Simulation summary

Pt1 S2 (Fd3̄m) / HSE / theoretical largest spacing between adjacent energy levels near the Fermi level 2.149 eV / theoretical energy separation between the highest filled and lowest empty states 2.149 eV [observed: Pt1 S2 (P-3m1): band gap 0.95 eV]
I3 K2 Rb1 (Immm), Cs substituting for K, 1 out of 10 / revM11 / theoretical largest spacing between adjacent energy levels near the Fermi level 8.845 eV / theoretical energy separation between the highest filled and lowest empty states 8.845 eV
Fe1 Li1 O3 (R3̄), neutral interstitial H atom, supercell size: 40 atoms / HSE12s (remark: doubtful) / theoretical largest spacing between adjacent energy levels near the Fermi level 2.067 eV
Al3 As1 P2 (P3m1) / HSE / theoretical largest spacing between adjacent energy levels near the Fermi level 2.065 eV / theoretical energy separation between the highest filled and lowest empty states 2.065 eV
Cd4Hg3S5Se2 (Cm), P substituting for S (site 4 of 5), 1 in 15 / r²SCAN+D3(BJ) / theoretical largest spacing between adjacent energy levels near the Fermi level 0.275 eV / theoretical energy separation between the highest filled and lowest empty states 0.000 eV
B1 SrO, Rh substituting for Sr, 1 out of 27 / B3PW91 (remark: doubtful) / theoretical largest spacing between adjacent energy levels near the Fermi level 1.777 eV [observed: undoped SrO (Fm-3m): band gap 5.8 eV]
F6 In1 Ti1 Tl1 (Cm) / HSE / theoretical largest spacing between adjacent energy levels near the Fermi level 3.543 eV / theoretical energy separation between the highest filled and lowest empty states 3.543 eV
thortveitite-type In2Ge2O7 (C2/m), Ir substituting for In, 1 in 6 / PBE0 (remark: doubtful) / theoretical largest spacing between adjacent energy levels near the Fermi level 2.631 eV [observed: undoped In2Ge2O7 (C2/m): band gap 4.43 eV]
Ni2ZrSnO6 (R3), neutral Sn vacancy, 40-atom cell / r²SCAN (remark: not the ground state) / theoretical largest spacing between adjacent energy levels near the Fermi level 0.520 eV / theoretical energy separation between the highest filled and lowest empty states 0.000 eV
Al2 O7 V2 (C2/c), neutral O vacancy defect (site 2 of 4), supercell size: 44 atoms / HSE / theoretical largest spacing between adjacent energy levels near the Fermi level 1.375 eV / theoretical energy separation between the highest filled and lowest empty states 1.375 eV / total spin magnetic moment of the cell 10 μ_B / largest atomic spin magnetic moment 1.421 μ_B
ZnO (P3m1), neutral O vacancy (site 2 of 5), 30-atom cell / r²SCAN+D3(BJ) / theoretical largest spacing between adjacent energy levels near the Fermi level 1.513 eV / theoretical energy separation between the highest filled and lowest empty states 1.513 eV [observed: undoped ZnO (hexagonal, P63mc): band gap 3.3 eV]
La2 Se3 (R3̄c), P substituting for Se, with 16.7% phosphorus / HSE / theoretical largest spacing between adjacent energy levels near the Fermi level 1.284 eV / theoretical energy separation between the highest filled and lowest empty states 1.197 eV / total spin magnetic moment of the cell 1 μ_B / largest atomic spin magnetic moment 0.325 μ_B [observed: undoped La2 Se3 (I-43d): band gap 2.3 eV]
akermanite Ca₂MgSi₂O₇, Cu substituting for Mg, 1 out of 4 / DD-PBE0 / theoretical largest spacing between adjacent energy levels near the Fermi level 7.276 eV / theoretical energy separation between the highest filled and lowest empty states 7.276 eV / total spin magnetic moment of the cell 1 μ_B / largest atomic spin magnetic moment 0.830 μ_B [observed: undoped Ca2MgSi2O7 (P-421m): optical gap 7.0 eV (roughly, between 10 K and room temperature, from the excitation spectra of Eu²⁺)]
Cs1 Ga1 Se2 (C2/c), Cl substituting for Se, 1 out of 16 / r²SCAN / theoretical largest spacing between adjacent energy levels near the Fermi level 1.281 eV / theoretical energy separation between the highest filled and lowest empty states 1.009 eV
Cd3 Hg2 S6 Zn1 (P3m1), neutral Hg vacancy defect (site 2 of 2), supercell size: 48 atoms / AM05 / theoretical largest spacing between adjacent energy levels near the Fermi level 0.655 eV / theoretical energy separation between the highest filled and lowest empty states 0.000 eV
NiC4N2H8O4 (C2/m), F substituting for O, 1 in 8 / PBE0 (remark: doubtful) / theoretical largest spacing between adjacent energy levels near the Fermi level 2.955 eV
LiNbO3-type LiTaO₃, S substituting for O, 1 out of 24 / GGA-PBEsol (remark: doubtful: the cell isn't fully relaxed) / theoretical largest spacing between adjacent energy levels near the Fermi level 2.344 eV / theoretical energy separation between the highest filled and lowest empty states 2.344 eV [observed: undoped LiTaO3 (R3c): band gap 4.7 eV]
Cd1 Cu2 S4 Si1 (Pmn2₁), Ge substituting for Si, 1 out of 4 / r²SCAN0 / theoretical largest spacing between adjacent energy levels near the Fermi level 3.166 eV / theoretical energy separation between the highest filled and lowest empty states 3.166 eV [observed: undoped Cd1 Cu2 S4 Si1 (orthorhombic, Pmn21): band gap 2.45 eV]
Cl6 Mn1 Na1 Tl2 (I4/m), neutral Tl self-interstitial, supercell size: 30 atoms / SCAN+rVV10 / theoretical largest spacing between adjacent energy levels near the Fermi level 1.209 eV / theoretical energy separation between the highest filled and lowest empty states 0.053 eV
Br4 Cl2 Pd1 Rb2 (I4/mmm), neutral Cl vacancy defect, supercell size: 36 atoms / r²SCAN / theoretical largest spacing between adjacent energy levels near the Fermi level 0.537 eV / theoretical energy separation between the highest filled and lowest empty states 0.537 eV
KAuI4 (P21/c) / r²SCAN / theoretical largest spacing between adjacent energy levels near the Fermi level 1.984 eV / theoretical energy separation between the highest filled and lowest empty states 0.477 eV
O12 Y4 Zr3 (P1̄), Ta substituting for Zr (site 2 of 2), 1 out of 6 / HISS / theoretical largest spacing between adjacent energy levels near the Fermi level 4.504 eV / theoretical energy separation between the highest filled and lowest empty states 2.181 eV / total spin magnetic moment of the cell 1 μ_B / largest atomic spin magnetic moment 0.455 μ_B
HgZn4S5 (I-4), neutral H interstitial, 30-atom cell / HSE / theoretical largest spacing between adjacent energy levels near the Fermi level 1.813 eV / theoretical energy separation between the highest filled and lowest empty states 0.353 eV / total spin magnetic moment of the cell 1 μ_B / largest atomic spin magnetic moment 0.092 μ_B
Au1 Ba2 Cl1 O2 (R3̄m), neutral Ba vacancy defect, supercell size: 42 atoms / mBEEF / theoretical largest spacing between adjacent energy levels near the Fermi level 2.844 eV / theoretical energy separation between the highest filled and lowest empty states 0.021 eV
K7TaAs4 (Pmn21), neutral K vacancy (16-fold site), 24-atom cell / BEEF-vdW / theoretical largest spacing between adjacent energy levels near the Fermi level 1.021 eV / theoretical energy separation between the highest filled and lowest empty states 0.000 eV [observed: undoped K7TaAs4 (Pmn21): band gap 1.8 eV]
Cs3CuF6 (P-1), neutral F vacancy (site 3 of 3), 30-atom cell / DD-r²SCANH (remark: doubtful) / theoretical largest spacing between adjacent energy levels near the Fermi level 5.251 eV
Br6 Cs2 Mn1 Sr1 (P3̄m1) / HSE / theoretical largest spacing between adjacent energy levels near the Fermi level 4.477 eV / theoretical energy separation between the highest filled and lowest empty states 4.477 eV / largest atomic spin magnetic moment 4.669 μ_B
F6 Na1 Rb2 Tl1 (Fm3̄m), Sn substituting for Tl, 1 out of 4 / HSE / theoretical largest spacing between adjacent energy levels near the Fermi level 5.220 eV / theoretical energy separation between the highest filled and lowest empty states 0.000 eV
ordered Cd₀.₂₅Zn₀.₇₅S₀.₇₅Se₀.₂₅ (Amm2), Sb substituting for S (next to 4 Zn), 1 out of 12 / HSE / theoretical largest spacing between adjacent energy levels near the Fermi level 1.470 eV / theoretical energy separation between the highest filled and lowest empty states 0.000 eV
S1 Se2 Zn3 (Cm) / HSE / theoretical largest spacing between adjacent energy levels near the Fermi level 2.529 eV / theoretical energy separation between the highest filled and lowest empty states 2.529 eV
ordered SnS₁.₂Se₀.₈ (Cm), Ga substituting for Sn (next to 6 S), 1 out of 10 / HSE06+D3(BJ) / theoretical largest spacing between adjacent energy levels near the Fermi level 1.285 eV / theoretical energy separation between the highest filled and lowest empty states 0.000 eV [observed: undoped SnS1.2Se0.8 (alloy, P-3m1): optical gap 1.71 eV (300 K, piezoreflectance)]
monoclinic WO₃ (P2₁/c) / HSE / theoretical largest spacing between adjacent energy levels near the Fermi level 3.078 eV / theoretical energy separation between the highest filled and lowest empty states 3.078 eV [observed: band gap 2.7 eV (n-type)]